PBE predicts that anti-rutile Ti2N has a mean atomic volume of 12.4 Å^3/atom. Experiment gives it a volume of 12.37 Å³/atom (diffraction).
r2SCAN predicts that CuGa5Se8 (space group F-43m) (remark: without LO-TO splitting) has a highest Γ-point phonon frequency of 249 cm-1.
PBEsol gives Mg2Cd4SeTe5 (space group Pmm2) an E_form of -0.55 eV per atom.
WC predicts that CdZnS2 (space group P-4m2) (+1% biaxial strain in the (110) plane, other dimensions held) has a calculated minimum vertical band gap of 1.121 eV.
PBE predicts that β-quartz SiO2 has an electron effective mass of 0.52 m_e. In experiments on SiO2 (amorphous), the electron mass is 0.5 m_e (film, tunnelling effective mass, thermally grown thin oxide, Fowler-Nordheim tunnelling).
LDA gives InAl2P3 (space group P3m1) a mean atomic volume of 21.8 Å^3/atom.
PBEsol gives Ge3Si (space group P3m1) an E_form of 0.02 eV per atom.
PBE predicts that HfZrO4 (space group I41/a) (+0.5% uniaxial strain along [001]) has an energy relative to the unstrained structure of 0.168 meV per atom and a uniaxial stress σ (positive in tension) of 1.233 GPa.